First-principles data

Formula; Symmetry; System; Method; V/N [A^3/atom]; expt.
cubic silver orthoarsenate; P4̄3n; +1% equibiaxial strain in (001); PET-OMAD-S (machine-learned potential); 14.3; unstrained Ag3AsO4 (P-43n): volume = 14.31 Å³/atom (diffraction)
hexagonal Cu₃Sn; P6₃/mmc; +2% equibiaxial strain in (0001); OFR2; 14.2; unstrained Cu3Sn (Cmcm): volume = 14.29 Å³/atom (293 K, diffraction)